Compound & Symmetry & System & Theory & Remark & Result & experimental value \\
\hline
NaLaZr$_2$O$_6$ & R3 & under uniaxial strain of -2.25% in the [1-100] direction, other dimensions fixed & HSE06 & - & mean nearest-neighbour distance 2.113 Å; minimum distance from Zr to its nearest neighbors 2.030 Å; first-shell Zr bond distance (max.) 2.146 Å & - \\
C$_3$HFTe$_3$ & P2$_1$/c & under 4 GPa pressure & r²SCAN+D4+SOC & - & DOS within ~0.4 eV of E$_F$ 0.143 states/eV per atom & - \\
ZnGeP$_2$ & Aem2 & - & HSE06 & - & calculated energy band gap 0.89 eV & ZnGeP2 (I-42d): band gap 2.2 eV \\
Ba$_2$AlNbO$_6$ & Fm-3m & -1% equibiaxial strain in (111) & DD-r²SCANH & - & calculated minimum vertical band gap 5.271 eV & - \\
Ag2FeSe2O6 & R-3m & - & PBEsol & not the ground state; without LO-TO splitting & highest phonon wavenumber at q = 0 (without LO–TO splitting) 687 cm⁻¹ & - \\
MgZn$_3$Hg$_2$Te$_6$ & C2 & +0.8% equibiaxial strain in (001) & HSE06 & - & unit-cell parameter a 6.354 Å; b-axis length 19.25 Å; cell length c 6.264 Å; volumetric mass density 6.012 g cm⁻³; mean nearest-neighbour distance 2.712 Å; minimum distance from Hg to its nearest neighbors 2.830 Å & - \\
FeNi$_5$ & P-62m & - & LDA & - & DOS within ~0.2 eV of E$_F$ 1.057 states/eV per atom; spin polarization ratio near the Fermi energy -68.15 %; largest local magnetic moment (spin contribution) 2.596 μ_B & - \\
TlNiAlF$_6$ & P312 & - & SCAN+rVV10 & - & largest local magnetic moment (spin contribution) 1.761 μ_B & - \\
Fe$_3$Cu$_5$ & P2/m & under 8 GPa pressure & HSE06 & - & calculated energy band gap 0.00 eV & - \\
Sc2IrNi2Pt & C2/m & - & PBEsol & - & cell volume per atom 14.9 A^3/atom & - \\
GaIn3AlN5 & Imm2 & - & SevenNet-l3i5 (machine-learned potential) & - & B$_0$ 144 GPa & - \\
Ni$_5$Al & Pmmn & - & MACE-MPA-0 (machine-learned potential) & - & formation energy -0.26 eV/atom & - \\
Mg$_4$RuAu$_3$ & P4/mmm & - & r2SCAN & - & volumetric mass density 9.793 g cm⁻³; mean nearest-neighbour distance 2.774 Å; unit-cell parameter a 3.251 Å; cell length c 12.66 Å; average distance from the Au site to its first coordination shell 2.955 Å & - \\
Fe$_2$CrCSn & P4/mmm & - & WC & - & DOS within ~0.2 eV of E$_F$ 0.841 states/eV per atom; spin polarization ratio near the Fermi energy -26.22 %; largest local magnetic moment (spin contribution) 1.447 μ_B & - \\
Sn$_3$Zn$_2$CdSe$_3$Te$_3$ & P31m & - & PBEsol & - & cell volume per atom 28.7 A^3/atom & - \\
Heusler MnCo$_2$Si & - & +2% (111) biaxial strain, out-of-plane dimension fixed & HSE06 & - & magnetic moment 1.28 Bohr magnetons per atom & unstrained MnCo2Si (L2_1 Heusler, Fm-3m): saturation moment per atom 1.23 μB \\
Mg$_2$GeO$_4$ & P-3m1 & - & PBEsol & - & cell volume per atom 11.0 A^3/atom & Mg2GeO4 (Fd-3m): volume 10.01 Å³/atom (diffraction) \\
In$_2$Ga$_2$BAs$_5$ & C2 & - & HSE12 & doubtful: it includes the strain energy of another functional's geometry & relative energy E$_{rel}$ (reference: I-4m2 ordering) -1.189 meV atom⁻¹ & - \\
SrMgLiSi2 & P42/mmc & - & PBEsol & - & frequency of the lowest Γ-point optical mode (negative values denote imaginary frequencies) 88.30 cm⁻¹ & - \\
Sr4Te3 & R-3m & -2.4% uniaxial strain along [1-100] & HSE06 & - & cell volume per atom 40.8 A^3/atom & - \\
Hf3AuCu2Zn3 & P-62m & - & WC & doubtful: it includes the strain energy of another functional's geometry & formation energy -0.30 eV/atom & - \\
IrCo$_5$Ni & Cmmm & - & r2SCAN & doubtful & cell volume per atom 11.4 A^3/atom & - \\
CaSnCl$_4$ & C2/m & +3.6% (100) biaxial strain, out-of-plane dimension fixed & rev-vdW-DF2 & - & E$_{strain}$ 11.19 meV atom⁻¹; average in-plane stress (σ$_{xx}$ + σ$_{yy}$)/2 (tensile > 0) 1.873 GPa & - \\
NbWRe$_2$Te$_8$ & Pmm2 & - & LDA & doubtful: it includes the strain energy of another functional's geometry & formation energy 0.02 eV/atom & - \\